{"compound": "AlB3N4", "space_group": "P-4m2", "method": "PET-OMat-S (machine-learned potential)", "atomic volume [A^3/atom]": 7}
{"compound": "ordered Si0.5Sn0.5", "space_group": "P63mc", "method": "PBEsol", "atomic volume [A^3/atom]": 27}
{"compound": "niobium vanadium oxide (NbV3O8)", "space_group": "Cm", "method": "MACE-MPA-0 (machine-learned potential)", "atomic volume [A^3/atom]": 13}
{"compound": "chalcopyrite cadmium germanium phosphide", "space_group": "I-42d", "method": "PET-MAD-S 1.6 (machine-learned potential)", "atomic volume [A^3/atom]": 22, "lab value": "volume = 22.15 Å³/atom (diffraction)"}
{"compound": "ordered PdNiGe0.5Si1.5", "space_group": "Pm", "system": "biaxially strained by -1.5% in the (001) plane", "method": "MACE-MPA-0 (machine-learned potential)", "atomic volume [A^3/atom]": 14}
{"compound": "intermetallic Ta2Ga", "space_group": "P63/mmc", "method": "SCAN", "atomic volume [A^3/atom]": 16}
{"compound": "yttrium hexaboride", "space_group": "Pm-3m", "system": "biaxially strained by +1.5% in the (111) plane", "method": "PBEsol", "atomic volume [A^3/atom]": 10}
{"compound": "wurtzite magnesium telluride", "space_group": "P63mc", "method": "PBEsol+SOC", "atomic volume [A^3/atom]": 33, "lab value": "volume = 33.00 Å³/atom (diffraction)"}
{"compound": "lead telluride", "space_group": "Fm-3m", "system": "at 4 GPa", "method": "r2SCAN", "atomic volume [A^3/atom]": 32, "lab value": "PbTe (Fm-3m) at ambient pressure: volume = 29.18 Å³/atom (diffraction)"}
{"compound": "Mg2TiGeO6", "space_group": "R3", "method": "PET-OMat-S (machine-learned potential)", "atomic volume [A^3/atom]": 10}
{"compound": "RuAg2Co3", "space_group": "P3m1", "method": "PBE", "atomic volume [A^3/atom]": 14}
{"compound": "tin zirconium nitride (SnZr2N4)", "space_group": "Imma", "method": "PET-MAD-S 1.6 (machine-learned potential)", "atomic volume [A^3/atom]": 13}
{"compound": "ilmenite iron(II) titanate", "method": "PBE", "atomic volume [A^3/atom]": 11, "lab value": "volume = 10.53 Å³/atom (diffraction)"}
{"compound": "intermetallic Fe2Co3Ni3", "space_group": "Pmmm", "system": "under uniaxial strain of -2.4% in the [100] direction", "method": "MEAM (force field)", "atomic volume [A^3/atom]": 11}
{"compound": "skutterudite LaRu4P12", "method": "PET-MAD-S 1.6 (machine-learned potential)", "atomic volume [A^3/atom]": 16}
{"compound": "GaBN2", "space_group": "R3m", "method": "MS2", "atomic volume [A^3/atom]": 9}